{"formula": "orthorhombic Sb₂Se₃", "sg": "Pnma", "observed": "highest zone-centre phonon 213 cm⁻¹ (at 300 K, by Raman spectroscopy, on a single crystal)", "xc": "PBEsol", "remark": "without LO-TO splitting", "top optical phonon [cm-1]": 215}
{"formula": "EuF2", "sg": "Fm-3m", "observed": "formation enthalpy -1188 kJ/mol (298 K, Knudsen effusion with gas dissociation energy)", "xc": "PBEsol", "energy of formation [eV/atom]": -3.78}